compound, space group, case, method, remark, result, lab value
tetragonal WMoO6, "P4mm, no. 99", -3% biaxial strain in the (001) plane, GGA-PBEsol, -, ΔE vs. the undeformed cell 32.33 meV/atom; avg. in-plane stress (+ = tension) -11.54 GPa, -
TaSn2S2Se4, C2/m, +2.25% shear strain between [010] and [100], r²SCAN+rVV10, -, computed VBM–CBM gap 0.00 eV, -
monoclinic Pt5Ir, "C2/m, no. 12", -, PET-MAD-S 1.6 (machine-learned potential), -, cell volume per atom 15.2 Å^3/atom, -
cubic HgSrBaGe, "P-43m, no. 215", -, SevenNet-l3i5 (machine-learned potential), -, cell volume per atom 33.3 Å^3/atom, -
monoclinic La2CaBa3N4, "Pm, no. 6", at 1.5 GPa, GGA-PBEsol, -, cell volume per atom 23.9 Å^3/atom, -
tetragonal CrNb5HfN7, "I4mm, no. 107", -, MACE-MPA-0 (machine-learned potential), -, lowest ω_opt(Γ) (< 0 if imaginary) 32.85 cm⁻¹, -
monoclinic Zn3Sb2, "C2/m, no. 12", -, PET-OMAD-S (machine-learned potential), -, cell volume per atom 24.3 Å^3/atom, -
orthorhombic Li2SiO3, "Cmc2_1, no. 36", "+3.6% uniaxial strain along [010], other dimensions held", GGA-PBEsol, -, ε_s 6.7, unstrained Li2SiO3 (Cmc21): static permittivity 6.7 (1 kHz to 10 MHz)
CaC2N2S2, C2/c, -, HSE, doubtful, directionally averaged hole effective mass (harmonic mean) 1.229 m0, -
orthorhombic Au2SrGeS2Se2, "P2_12_12, no. 18", -, HSE, -, computed VBM–CBM gap 2.04 eV, -
trigonal SnAl2SrBa2Se9, "P-3m1, no. 164", -, optB88-vdW, -, computed VBM–CBM gap 0.00 eV, -
tetragonal NbS, "I4_1md, no. 109", -, r²SCAN, -, cell volume per atom 15.6 Å^3/atom, NbS (P-6m2): volume 15.55 Å³/atom (diffraction)